Calculated properties

When Fe2Mn in P-3m1 (ε_biax = -4.5% in the (0001) plane) is calculated with DFT (LDA) (remark: without LO-TO splitting), the maximum zone-center phonon frequency (no LO-TO splitting) is 295 cm⁻¹.

When a 2D form of hafnium(IV) selenide (in-plane ε_xx = ε_yy = +0.8%) is calculated with SevenNet-0+D3(BJ) (machine-learned potential) (remark: without LO-TO splitting), the maximum zone-center phonon frequency (no LO-TO splitting) is 205 cm⁻¹.

We ran MACE-MPA-0 (machine-learned potential) on Pb2SeTe in P3m1 (remark: without LO-TO splitting) and found that its maximum zone-center phonon frequency (no LO-TO splitting) is 110 cm⁻¹.

We ran DFT-PBEsol on ordered AlP0.5As0.5 in P3m1 (shear strain of +1.2% between the [1-100] and [0001] directions) (remark: without LO-TO splitting) and found that its maximum zone-center phonon frequency (no LO-TO splitting) is 412 cm⁻¹.

We ran PET-OMat-S (machine-learned potential) on AlScGaN3 in I4mm (remark: without LO-TO splitting) and found that its maximum zone-center phonon frequency (no LO-TO splitting) is 698 cm⁻¹.

We ran PBE+D3(BJ) on Hf3S4Se2 in P-3m1 (remark: without LO-TO splitting) and found that its maximum zone-center phonon frequency (no LO-TO splitting) is 324 cm⁻¹.

When ordered Ba0.75Sr0.25Te in Pm-3m (-2% [110] uniaxial strain) is calculated with DFT-PBEsol (remark: without LO-TO splitting), the maximum zone-center phonon frequency (no LO-TO splitting) is 115 cm⁻¹.

We ran SevenNet-l3i5 (machine-learned potential) on ZnSnTe2 in R-3m (remark: without LO-TO splitting) and found that its maximum zone-center phonon frequency (no LO-TO splitting) is 111 cm⁻¹.

We ran PET-OMat-S (machine-learned potential) on rock-salt scandium mononitride (remark: without LO-TO splitting) and found that its maximum zone-center phonon frequency (no LO-TO splitting) is 278 cm⁻¹. In experiments on ScN (Fm-3m), the highest zone-centre phonon is 340.7 cm⁻¹ (film, spectroscopic ellipsometry).

When ordered Cd0.2Hg0.8S in I-4m2 is calculated with MACE-MPA-0+D3(BJ) (machine-learned potential) (remark: without LO-TO splitting), the maximum zone-center phonon frequency (no LO-TO splitting) is 264 cm⁻¹.

We ran DFT-PBE on orthorhombic barium difluoride (remark: without LO-TO splitting) and found that its maximum zone-center phonon frequency (no LO-TO splitting) is 319 cm⁻¹. Measurements on BaF2 (fluorite, Fm-3m) find a highest zone-centre phonon of 240.9 cm⁻¹ (single crystal, 300 K, Raman spectroscopy).

We ran DFT-PBEsol on GaYN2 in P3m1 (remark: without LO-TO splitting) and found that its maximum zone-center phonon frequency (no LO-TO splitting) is 698 cm⁻¹.

When Al3Sc4N7 in Immm is calculated with MACE-MPA-0 (machine-learned potential) (remark: without LO-TO splitting), the maximum zone-center phonon frequency (no LO-TO splitting) is 705 cm⁻¹.

We ran PET-OMat-S (machine-learned potential) on D022 titanium trialuminide (-2.4% [110] uniaxial strain) (remark: without LO-TO splitting) and found that its maximum zone-center phonon frequency (no LO-TO splitting) is 379 cm⁻¹.

We ran SevenNet-0 (machine-learned potential) on Ni9PtFeMn in P4mm (remark: without LO-TO splitting) and found that its maximum zone-center phonon frequency (no LO-TO splitting) is 272 cm⁻¹.

When AlInPAs in Pmm2 (ε_biax = -1.5% in the (001) plane) is calculated with DFT-PBEsol (remark: without LO-TO splitting), the maximum zone-center phonon frequency (no LO-TO splitting) is 408 cm⁻¹.